Simulation summary

Task: estimate the vdW-DF3-opt2 result for defect chalcopyrite HgIn2Te4.
Answer: volume 35.2 Å³/atom
Experimentally, HgIn2Te4 (I-4) has a volume of 33.81 Å³/atom (diffraction).